DFT results

- Ag2SbO4 (P4122): HSE06 theoretical direct band gap 1.35 eV, theoretical fundamental gap including spin–orbit effects 1.32 eV
- monoclinic MnZnF$_4$ (Cc): HSE06 theoretical direct band gap 4.82 eV
- (NH4)2Cd3(SO4)3(OH)2·2H2O (Cmc21): HSE06 theoretical direct band gap 5.45 eV, theoretical fundamental gap including spin–orbit effects 5.42 eV
- OsClF3 (P-1): r²SCAN+rVV10 theoretical direct band gap 1.19 eV, theoretical fundamental gap including spin–orbit effects 1.11 eV
- orthorhombic AgYSrTe$_3$ (Cmcm): HSE06 theoretical direct band gap 1.68 eV, theoretical fundamental gap including spin–orbit effects 1.16 eV, theoretical min. direct gap (incl. SOC) 1.47 eV
- KBaPaO4 (I4mm): HSE06 theoretical direct band gap 5.27 eV, theoretical fundamental gap including spin–orbit effects 4.80 eV, theoretical min. direct gap (incl. SOC) 4.86 eV
- C6H5AlO6P2 (P21/c): HSE06 theoretical direct band gap 4.98 eV, theoretical fundamental gap including spin–orbit effects 4.98 eV
- monoclinic Cu$_2$CsICl$_2$ (P2$_1$/m): HSE06 theoretical direct band gap 3.59 eV, theoretical fundamental gap including spin–orbit effects 3.52 eV, theoretical min. direct gap (incl. SOC) 3.52 eV
- orthorhombic TlK$_3$Te$_4$ (Immm): HSE06 theoretical direct band gap 0.66 eV, theoretical fundamental gap including spin–orbit effects 0.23 eV, theoretical min. direct gap (incl. SOC) 0.48 eV
- half-Heusler PtHfGe: HSE06 theoretical direct band gap 1.98 eV, theoretical fundamental gap including spin–orbit effects 1.38 eV, theoretical min. direct gap (incl. SOC) 1.82 eV
- Ca(O2)2 (P2/m): HSE06 theoretical direct band gap 2.35 eV
- CsSrVI6 (C2): HSE06 theoretical direct band gap 2.12 eV, theoretical fundamental gap including spin–orbit effects 1.88 eV
- triclinic C$_{12}$H$_{12}$Cu$_3$N$_8$ (P-1): HSE06 theoretical direct band gap 3.14 eV
- orthorhombic RhBa$_2$O$_5$ (Pnma): HSE06 theoretical direct band gap 1.64 eV
- monoclinic PaPmSe$_4$ (C2/m): HSE06 (remark: 4f levels left out) theoretical direct band gap 1.93 eV, theoretical fundamental gap including spin–orbit effects 1.58 eV, theoretical min. direct gap (incl. SOC) 1.74 eV
- Na2LiGaSb2 (Ibam): HSE06 theoretical direct band gap 0.54 eV, theoretical fundamental gap including spin–orbit effects 0.00 eV
- monoclinic OsAgCl$_5$ (C2/c): HSE06 theoretical direct band gap 1.80 eV
- C17H17ClN2O3 (P-1): HSE06 theoretical direct band gap 3.48 eV, theoretical fundamental gap including spin–orbit effects 3.48 eV
- triclinic C$_{10}$H$_{21}$NO$_7$Zn (P-1): HSE06 theoretical direct band gap 6.66 eV, theoretical fundamental gap including spin–orbit effects 6.58 eV
- CdBeTe2 (Pna21): HSE06 theoretical direct band gap 2.73 eV, theoretical fundamental gap including spin–orbit effects 2.41 eV, theoretical min. direct gap (incl. SOC) 2.41 eV
- FeVO4 (Pnc2): HSE06 theoretical direct band gap 3.03 eV [observed: FeVO4 (P-1): optical gap 2.1 eV]
- monoclinic C$_7$H$_5$BrN$_2$ (P2$_1$/c): HSE06 theoretical direct band gap 4.00 eV, theoretical fundamental gap including spin–orbit effects 3.99 eV
- orthorhombic antimony sulphoiodide (Pnma): HSE06 theoretical direct band gap 2.27 eV, theoretical fundamental gap including spin–orbit effects 1.85 eV, theoretical min. direct gap (incl. SOC) 2.04 eV [observed: smallest direct gap 1.88 eV (paraelectric, along c, 298 K, E parallel to c, absorption edge), band gap 1.89 eV (paraelectric orthorhombic Pnma, single crystal, 300 K, optical absorption spectroscopy)]
- trigonal ordered Mg$_{0.8}$Cd$_{0.2}$Te (P3m1): HSE06 theoretical direct band gap 2.49 eV, theoretical fundamental gap including spin–orbit effects 2.20 eV, theoretical min. direct gap (incl. SOC) 2.20 eV
- orthorhombic CrAg$_5$Cl$_8$ (Cmmm): HSE06 theoretical direct band gap 2.57 eV
- triclinic HgAgLi$_2$F$_8$ (P-1): HSE06 theoretical direct band gap 2.25 eV, theoretical fundamental gap including spin–orbit effects 2.17 eV
- tetragonal Pa$_2$CuRbS$_5$ (I4/mcm): HSE06 theoretical direct band gap 0.60 eV
- tetragonal HfAc$_2$O$_2$N$_2$ (I4/mmm): r2SCAN theoretical direct band gap 1.41 eV, theoretical fundamental gap including spin–orbit effects 1.25 eV
- orthorhombic Ta$_2$Ba$_2$O$_7$ (Imma): GW (G0W0@r²SCAN) theoretical direct band gap 5.21 eV, renormalisation factor Z at the valence-band maximum 0.76, Z factor at the conduction band edge 0.80, theoretical fundamental gap including spin–orbit effects 4.79 eV, theoretical min. direct gap (incl. SOC) 5.07 eV
- triclinic InPSe2S2 (P1, no. 1): HSE06 theoretical direct band gap 3.09 eV, theoretical fundamental gap including spin–orbit effects 2.87 eV
- monoclinic UBeKS$_4$ (P2$_1$/m): HSE06 theoretical direct band gap 0.91 eV
- monoclinic MnBaB$_2$O$_5$ (P2$_1$/c): HSE06 theoretical direct band gap 4.30 eV